Calculated properties

Within rMS-RPBEl, Pt8Ni in No. 139 is found to have a total magnetic moment per atom of 0.25 μ_B/atom. Pd5Ni in No. 12 (at the lattice parameters of Pd5Au) was studied in r2SCAN, where its total magnetic moment per atom equals 0.48 μ_B/atom. Within HSE06, Mn6GaGe in P4/mmm (+2% biaxial strain in the (100) plane) is found to have a total magnetic moment per atom of 1.02 μ_B/atom. Within v2-sregTM, H6VO3F3 in R3m is found to have a total magnetic moment per atom of 0.15 μ_B/atom. MnWP2 in No. 194 was studied in WC, where its total magnetic moment per atom equals 0.40 μ_B/atom. Within LDA, ZnCuSn2O6 in R3 is found to have a total magnetic moment per atom of 0.10 μ_B/atom. Ni7Pd2 in No. 162 was studied in optB88-vdW, where its total magnetic moment per atom equals 0.56 μ_B/atom. Within MVS, TaCrSi3C5 in P3m1 is found to have a total magnetic moment per atom of 0.24 μ_B/atom. Mo3MnGa2C2 in No. 156 was studied in BEEF-vdW, where its total magnetic moment per atom equals 0.24 μ_B/atom. Within r2SCAN, KMn2F7 in No. 65 is found to have a total magnetic moment per atom of 0.80 μ_B/atom. Within r2SCAN, BaLaFeTaO6 in I-4 (-2.4% uniaxial strain along [100], other dimensions held) is found to have a total magnetic moment per atom of 0.40 μ_B/atom. Within WC, Fe3Pt in P4/mmm is found to have a total magnetic moment per atom of 2.14 μ_B/atom. Experiment gives Fe0.75Pt0.25 (Pm-3m) a saturation moment per atom of 2.15 μB. Within HSE06, Co2Cu5Ni5 in No. 12 is found to have a total magnetic moment per atom of 0.66 μ_B/atom. Within r2SCAN, CoPd2 in No. 12 ((010)-layered antiferromagnetic order) is found to have a total magnetic moment per atom of 0.00 μ_B/atom. Within PBEsol+SOC, Fe6AlGaSi4 in No. 191 is found to have a total magnetic moment per atom of 0.70 μ_B/atom. Within r²SCAN+rVV10, Fe6TlGe in No. 123 is found to have a total magnetic moment per atom of 1.95 μ_B/atom. L12 TiCo3 in Pm-3m (+2.4% uniaxial strain along [111], other dimensions held) was studied in r2SCAN (remark: doubtful), where its total magnetic moment per atom equals 0.70 μ_B/atom. Within LDA+U, TiMnO3 in No. 161 (pressure: 10 GPa) is found to have a total magnetic moment per atom of 0.00 μ_B/atom. CoGa2O6 in No. 58 (magnetic ordering: ferromagnetic) was studied in optB88-vdW, where its total magnetic moment per atom equals 0.33 μ_B/atom. Zn3CuO4 in No. 215 was studied in mBEEF, where its total magnetic moment per atom equals 0.12 μ_B/atom. Within PBEsol+SOC, CrRuCo4Al2 in No. 166 is found to have a total magnetic moment per atom of 0.95 μ_B/atom. iron thiochromite (FeCr2S4) in No. 227 (uniaxial [001] strain of -0.5%) was studied in r2SCAN, where its total magnetic moment per atom equals 0.29 μ_B/atom. When unstrained FeCr2S4 (spinel, Fd-3m) is measured, the saturation moment per atom is 0.227 μB. TaMnAl2 in No. 123 (at the lattice parameters of VMnAl2) was studied in LDA, where its total magnetic moment per atom equals 0.44 μ_B/atom. Within mTASK, FeNb2S6 in No. 8 (Cm atomic arrangement with 56% mixed pairs) is found to have a total magnetic moment per atom of 0.01 μ_B/atom. Cs2CaMn2Te4 in No. 12 (at the lattice parameters of Cs2CaCd2Te4) was studied in PBEsol, where its total magnetic moment per atom equals 1.11 μ_B/atom. Within LDA, KYNiCl6 in No. 149 is found to have a total magnetic moment per atom of 0.22 μ_B/atom. Within r2SCAN, RhCo3Ag3Cu in P-4m2 is found to have a total magnetic moment per atom of 0.83 μ_B/atom. Within HSE12s, Fe2Co7Pt3 in Cm (-3% biaxial strain in the (001) plane, other dimensions held) (remark: doubtful: the run may have ended in a false, metastable or unconverged electronic or spin state) is found to have a total magnetic moment per atom of 1.78 μ_B/atom. CoPd2Zn in No. 99 was studied in LDA, where its total magnetic moment per atom equals 0.42 μ_B/atom. Cs2RuCl5Br in No. 107 was studied in MS-PBEl, where its total magnetic moment per atom equals 0.22 μ_B/atom. Within PBEsol, pyrochlore Y2V2O7 ((111) in-plane biaxial strain of +1.5%) is found to have a total magnetic moment per atom of 0.18 μ_B/atom. Within PBEsol, CoNiFeCu in No. 25 (+3% biaxial (001) strain at constant perpendicular cell length) is found to have a total magnetic moment per atom of 1.20 μ_B/atom.